Within BEEF-vdW, a (010)-oriented surface of Y2CuGe6 (space group Amm2) (8.0 Å thick film) is found to have a vacuum work function of 4.25 eV.

black ZnP2 was studied in MS1 (remark: doubtful: it includes the strain energy of another functional's geometry), where its E_form equals -0.26 eV atom⁻¹. Measurements on ZnP2 (phase not stated) find a formation enthalpy of -101.7 kJ/mol, or -0.3513 eV/atom (298 K).

Within r2SCAN, W_Nb in TiNb2Mo (space group Fm-3m) (sublattice concentration 1/32) is found to have a D(E) averaged from about 0.4 eV below to about 0.4 eV above E_F of 1.341 states/eV per atom.

NdIrSi3 (space group I4mm) was studied in MACE-MPA-0 (machine-learned potential), where its volume equals 18.0 Å³/atom.

Neutral Bi_La (next to 2 Bi, 8 La and 2 Sn) in La6SnBi (space group P4/mmm) (32-atom simulation cell, with respect to the elemental phases) was studied in MACE-MPA-0 (machine-learned potential), where its E_form equals -0.66 eV.

A (10-10)-oriented surface of Mn3Ga (space group P63/mmc) (8.8 Å thick film) was studied in HSE06 (remark: not the ground state), where its D(E) averaged from about 0.2 eV below to about 0.2 eV above E_F equals 0.391 states/eV per atom, its spin polarisation of the electronic states near the Fermi level equals -30.48 % and its largest local magnetic moment (spin contribution) equals 3.946 Bohr magnetons.

Neutral Li_i in Hf2S2SeTe (space group P1) (24-atom simulation cell, with respect to the elemental phases) was studied in optB88-vdW (remark: doubtful: it includes the strain energy of another functional's geometry), where its E_form equals -1.38 eV.

Zn_Ni (next to 11 Ni and 1 Si) in Ni8Si (space group I4/mmm) (sublattice concentration 1/24) was studied in PBEsol, where its D(E) averaged from about 0.4 eV below to about 0.4 eV above E_F equals 1.363 states/eV per atom, its spin polarisation of the electronic states near the Fermi level equals -18.21 % and its largest local magnetic moment (spin contribution) equals 0.239 Bohr magnetons.

Within LDA, AgPdAu2Sn16 (space group P2) is found to have a D(E) averaged from about 0.4 eV below to about 0.4 eV above E_F of 0.419 states/eV per atom.

Within PBEsol, Ca_Mg in MgSc2In (space group Fm-3m) (sublattice concentration 1/8) is found to have a substitution energy E_sub of 0.95 eV.

Within MACE-MPA-0 (machine-learned potential), V8Al (space group I4/mmm) is found to have a G_H of 44.78 GPa, a Hill Young's modulus E_H of 122.6 GPa, a c11 of 220.8 GPa, a c12 of 115.9 GPa, a c13 of 120.0 GPa and a c33 of 252.1 GPa.

Vanadium on the mercury site (site 4 of 4) in Hg7STe6 (space group I-4m2) (sublattice concentration 1/14) was studied in r2SCAN, where its substitution energy E_sub equals 0.03 eV.

Within PBEsol, In_Sn (5-fold site) in SrRh2Sn2 (space group Cmme) (sublattice concentration 1/12) is found to have a D(E) averaged from about 0.4 eV below to about 0.4 eV above E_F of 0.543 states/eV per atom.

Within r2SCAN, neutral As_Ta in Ba2TaAs3 (space group Cmcm) (24-atom host supercell) is found to have a mean outward NN displacement Δr around the defect of 0.204 angstrom and a maximum host-atom displacement Δr_max of 0.311 angstrom.

Within PBEsol, a (11-20)-oriented surface of RbCrSe2 (space group R3m) (7.6 Å thick film) is found to have a surface energy γ of 0.47 J/m^2.

Within r2SCAN, K_Sr in SrAuP (space group P213) (sublattice concentration 1/8) is found to have a length of lattice vector a of 6.613 angstrom, a ⟨d_NN⟩ (dopant site, 11-fold coordination) of 3.419 angstrom and a relative change in mean atomic volume of -0.229 %.

Within r2SCAN, Pd substituting for Ni (next to 4 Co and 4 Ni) in Y2Co5Ni5 (space group Pmmm) (1 in 10) is found to have a length of lattice vector a of 4.015 angstrom, a lattice parameter b of 4.717 angstrom, a c lattice constant of 8.796 angstrom, a ⟨d_NN⟩ (dopant site, 8-fold coordination) of 2.595 angstrom and a relative change in mean atomic volume of 1.979 %.

Within PBEsol, Ag3AsO4 (space group R3c) (remark: doubtful: two programs disagree under PBEsol) is found to have an E_form of -0.63 eV atom⁻¹. As measured, Ag3AsO4 (P-43n) has a formation enthalpy of -0.821 eV per atom (at 298 K).

Within HSE06, S_I in MgH4O2I2 (space group C2/m) (sublattice concentration 1/6) is found to have a computed maximum gap around the Fermi energy of 3.009 eV, a computed highest occupied to lowest unoccupied eigenvalue gap of 1.641 eV, a total magnetization of the cell of 1 Bohr magnetons and a largest local magnetic moment (spin contribution) of 0.711 Bohr magnetons.

In2NSb (space group Pmc21) was studied in N12, where its volume equals 23.4 Å³/atom.

W_Gd in GdTaO4 (space group P2/c) (sublattice concentration 1/4) was studied in HSE06, where its computed maximum gap around the Fermi energy equals 3.392 eV, its computed highest occupied to lowest unoccupied eigenvalue gap equals 1.984 eV, its total magnetization of the cell equals 24 Bohr magnetons and its largest local magnetic moment (spin contribution) equals 6.925 Bohr magnetons.

In substituting for Ga (site 2 of 2) in Ga5Al3As8 (space group P-4m2) (1 in 20) was studied in PBEsol, where its computed maximum gap around the Fermi energy equals 0.851 eV and its computed highest occupied to lowest unoccupied eigenvalue gap equals 0.851 eV.

Within vdW-DF-cx, LaAl3Si (space group I4mm) is found to have a D(E) averaged from about 0.4 eV below to about 0.4 eV above E_F of 0.467 states/eV per atom.

A (100)-oriented surface of Cd3Zn2Se2Te3 (space group Imm2) (8.7 Å thick film) was studied in optB88-vdW, where its ionization energy equals 5.34 eV.

TiIrCoSi (space group F-43m) was studied in LDA (remark: not the ground state; doubtful: it includes the strain energy of another functional's geometry), where its E_form equals -0.71 eV atom⁻¹.

A (110)-oriented surface of PtAl3 (space group Pnma) (7.6 Å thick film) was studied in HSE06, where its computed band gap equals 0.00 eV.

Within r2SCAN+SOC, Ta2W (space group P-3m1) is found to have a volume of 17.2 Å³/atom.

A (0001)-oriented surface of CaMg3Cu3 (space group P63/m) (6.3 Å thick film) was studied in r2SCAN, where its vacuum work function equals 3.62 eV.

Within LDA, a (100)-oriented surface of V2O3 (space group C2/m) (9.9 Å thick film) is found to have a D(E) averaged from about 0.2 eV below to about 0.2 eV above E_F of 0.531 states/eV per atom.

A (100) film of IrSn4 (about 13 Å thick, with Ga for the outermost Sn) was studied in HSE06 (remark: doubtful), where its D(E) averaged from about 0.2 eV below to about 0.2 eV above E_F equals 0.458 states/eV per atom.

Within r2SCAN, a (100)-oriented surface of Sr4Au2N (space group I4/mmm) (5.1 Å thick film) is found to have a vacuum work function of 2.55 eV.

DyBiV2O8 (space group I-4m2) was studied in SevenNet-0 (machine-learned potential), where its speed of sound (shear waves, polycrystal) equals 2.505 km s⁻¹ and its Debye temperature from elastic wave velocities equals 345.9 K.